Crystal; Symmetry; System; Functional; Remark; Result; measured
Br2 H12 K8 Ni3; Pm-3m, #221; temperature: 300; r²SCAN; -; "r2SCAN-BTE phonon thermal conductivity at 300 K, maximised over all directions 1.23 W/(m K); average lattice thermal conductivity κ_L at 300 K without isotope scattering (Boltzmann transport equation, r2SCAN) 1.24 W/(m K); four-phonon (4ph) share of scattering among the phonons responsible for heat transport at 300 K from the Peierls–Boltzmann equation in r2SCAN 17.0 %; phonon mean free path at 50% cumulative lattice thermal conductivity at 300 K (BTE, r2SCAN) 9.0 nm; r2SCAN-BTE κ_l ∥ a at 300 K 1.23 W/(m K); κ_lat,b (300 K, BTE, r2SCAN) 1.23 W/(m K)"; -
alpha-germanium(II) sulfide; -; (100) face; r²SCAN; -; E_vac − E_VBM 5.09 eV; GeS (orthorhombic (GeS-type, Pnma)): ionisation energy 5.7 eV (photoemission)
Ge1 Hg1 Rb2 Te6 Zn2; C2/c, #15; temperature: 300; r²SCAN+rVV10; -; phonon thermal conductivity along the c axis at 300 K from r2SCAN Boltzmann transport calculations 0.22 W/(m K); -
Cr2O3; Pbcn; -; HSE06, on the structure from r²SCAN+U, of the electrons alone, at long wavelengths; -; "index of refraction calculated with HSE06 2.338; Δn (HSE06) 0.063"; Cr2O3 (R-3c): refractive index 2.5 (at 671 nm)
O7 Pt3 Zn1; R-3, #148; (0001) face; r²SCAN; -; surface energy per unit area 0.25 J/m^2; -
KRhSe2; R-3m; (10-14) surface; r²SCAN+rVV10; -; surface energy per unit area 0.60 J/m^2; -
magnesium aluminium oxide; R-3, #148; -; r²SCAN, quasi-harmonic to first order; -; "r²SCAN orientation-averaged coefficient of linear thermal expansion at 300 K 1.1 ×10⁻⁶ K⁻¹; linear thermal expansivity α averaged from 300 K to 1000 K using the r2SCAN meta-GGA 2.8 ×10⁻⁶ K⁻¹; average Grüneisen parameter at 300 K (r2SCAN) 0.19; r2SCAN thermal pressure coefficient at 300 K 0.43 MPa/K"; MgAl2O4 (Fd-3m): linear thermal expansion coefficient 8.1 10⁻⁶/K (293 to 793 K, X-ray powder diffraction), Grüneisen parameter 1.4 (thermodynamic gamma)
HgZn2Te3; Cc; (101) surface; r²SCAN; -; surface energy per unit area 0.25 J/m^2; -
B3 Nb2 O12 Ta1; I4_1/amd, #141; -; r²SCAN; -; "mass density 6.15 g cm⁻³; ΔE vs. competing phases 0 meV atom⁻¹; cohesive energy (E_coh) 6.92 eV/atom"; -
manganese(II) carbodiimide; R-3m, #166; temperature: 300; Boltzmann equation in the hybrid HSE06; -; "HSE06-BTE average phonon linewidth normalized by frequency at 300 K 2.80 %; relative coherence contribution to the lattice thermal conductivity at 300 K (BTE, HSE06) 5.00 %"; -
I1 Nb1 Te1; P31m, #157; -; r²SCAN+rVV10; -; total magnetic moment per atom 0.00 μ_B/atom; -
Cs1 K1 Sb1; R-3m, #166; (10-17) face; r²SCAN+rVV10; -; surface energy per unit area 0.33 J/m^2; -
Ba4 Cd4 Ce1 Li1 P7; R3m, #160; -; r²SCAN; -; "mass density 5.03 g cm⁻³; ΔE vs. competing phases 40 meV atom⁻¹; cohesive energy (E_coh) 3.43 eV/atom"; -
Cl1 Cs2; P-3m1, #164; -; vdW-DF3-opt2; -; formation energy from the elements -1.38 eV/atom; -
Ni1 Sb1 Y1; P6_3mc, #186; temperature: 300; Boltzmann equation in r²SCAN; -; "r²SCAN-calculated mean κ_ph at 300 K 3.56 W/(m K); lowest principal lattice thermal conductivity at 300 K from the phonon Boltzmann equation with r2SCAN force constants 3.32 W/(m K); κ_L,max/κ_L,min at 300 K (r2SCAN, BTE) 1.11; r2SCAN Boltzmann-equation mean phonon linewidth relative to frequency at 300 K 0.92 %; off-diagonal fraction κ_OD/κ_L at 300 K (BTE, r2SCAN) 7.84 %"; Ni1 Sb1 Y1 (F-43m): thermal conductivity 2.3 W/(m K) (300 K, lattice part)
Be6 Pd1 Pt1 Te8; Pmm2, #25; -; HSE06; -; computed E_g (direct) 1.88 eV; -
C1 Ga10 Y6; Im-3m, #229; -; a learned potential, on a structure that the potential relaxed and DFT didn't; -; "mean atomic volume of the structure optimised with a machine-learned potential and not with DFT 21.22 Å^3/atom; MLIP formation energy (MLIP-relaxed structure, no DFT relaxation) -0.414 eV/atom; machine-learned force field energy above the hull of competing phases (MLFF-optimised geometry, not optimised by DFT) 283 meV atom⁻¹"; -
Mg3 O4 V1; P2/c, #13; temperature: 300, grain: 20; Boltzmann equation in the hybrid HSE06; without scattering by spins; "average lattice thermal conductivity at 300 K from the Boltzmann transport equation (HSE06) 22.87 W/(m K); lowest directional lattice thermal conductivity at 300 K from the Boltzmann transport equation with HSE06 19.69 W/(m K); κ_ph anisotropy ratio (max/min, 300 K, HSE06-BTE) 1.30; average lattice thermal conductivity at 300 K for a grain size of 20 nm (HSE06) 8.3 W/(m K)"; -
zinc-blende aluminum monophosphide; -; -; time-dependent LDA; -; energy of the dominant peak in the electron energy-loss spectrum from time-dependent DFT 16.5 eV; -
palladium diphosphide; Pa-3, #205; -; HSE06; -; computed E_g (direct) 1.09 eV; -
FeCoGe2; P21; (102) surface; r²SCAN; -; surface energy per unit area 1.22 J/m^2; -
calcium magnesium nitride; P-3m1, #164; -; HSE06; -; computed band gap E_g 3.27 eV; band gap 3.2 eV (trigonal P-3m1, powder, 300 K, diffuse reflectance)
La3 N5 Ru1; I4/mcm, #140; -; r²SCAN+rVV10; -; "mass density 7.12 g cm⁻³; ΔE vs. competing phases 87 meV atom⁻¹; cohesive energy (E_coh) 5.89 eV/atom; DOS at the Fermi level 0.08 per eV per atom"; -
ordered HgAs1.5P0.5; P2_12_12_1, #19; temperature: 300; r²SCAN; -; phonon thermal conductivity along the c axis at 300 K from r2SCAN Boltzmann transport calculations 0.51 W/(m K); -
RaPbF6; R-3; -; r²SCAN; -; "mass density 7.14 g cm⁻³; ΔE vs. competing phases -78 meV atom⁻¹; cohesive energy (E_coh) 4.14 eV/atom"; -
PbVO3; P4mm; -; r²SCAN+U; -; total magnetic moment per atom 0.00 μ_B/atom; -
Mg2HfB6; P6/mmm; spin-orbit: if heavy; the Boltzmann equation for a metal (r²SCAN, scaled by Ziman's formula, with PBEsol's spin-orbit correction); -; ρ_ph(77 K) from Ziman's resistivity formula 0.40 μΩ cm; -
MnFe; P4/mmm; double counting: fixed, bands: r2scan, kelvin: 600; r²SCAN+DMFT at 600 K with a fixed double counting; -; "change in resistivity ρ on lowering the assumed scattering rate from Γ to Γ/10 14 %; DMFT power factor in the paramagnetic state at 600 K 0.0 μW/(cm K²); paramagnetic DMFT electronic thermal conductivity at 600 K 20.9 W/(m K)"; -
Ca1 Sn1 Te2; Pm, #6; -; HSE06, on the structure from r²SCAN+rVV10, of the electrons alone, at long wavelengths; -; "index of refraction calculated with HSE06 4.304; Δn (HSE06) 0.420"; -
Ba1 Li1 O1; P4/nmm, #129; (110) face; r²SCAN; -; electron work function 1.77 eV; -
Hf1 O4 Pb2; Pbam, #55; -; B3LYP; -; volume 18.1 Å^3/atom; -
Al2 N1 Sc6; Fm-3m, #225; -; r²SCAN; -; "shear modulus 54 GPa; tensile modulus 134 GPa"; -